DFT results

| compound | space group | theory | average volume per atom [Å³ per atom] | experimental value |
|---|---|---|---|---|
| tetragonal CaTl2Pb | P4/mmm | DFT-PBEsol | 27.6 | - |
| Sc2Hf2N2S3 | R-3m | DFT-r2SCAN | 15.8 | - |
| orthorhombic BaTa2S4 | P222_1 | r²SCAN+rVV10 | 22.0 | - |
| CoTe2 | R-3m | r²SCAN+rVV10 | 23.4 | CoTe2 (Pnnm): volume 21.60 Å³/atom (diffraction) |
| tetragonal Sr3SiO5 | P4/ncc | DFT-r2SCAN | 14.5 | volume 14.45 Å³/atom (diffraction) |
| tetragonal BaPbW2O8 | I-4m2 | DFT-r2SCAN | 18.3 | - |
| monoclinic BiB2O4F | Cm | DFT-HSE06 | 16.3 | BiB2O4F (P32): volume 10.52 Å³/atom (diffraction) |
| monoclinic RbLiHfTe3 | P2_1/m | DFT-r2SCAN | 33.5 | - |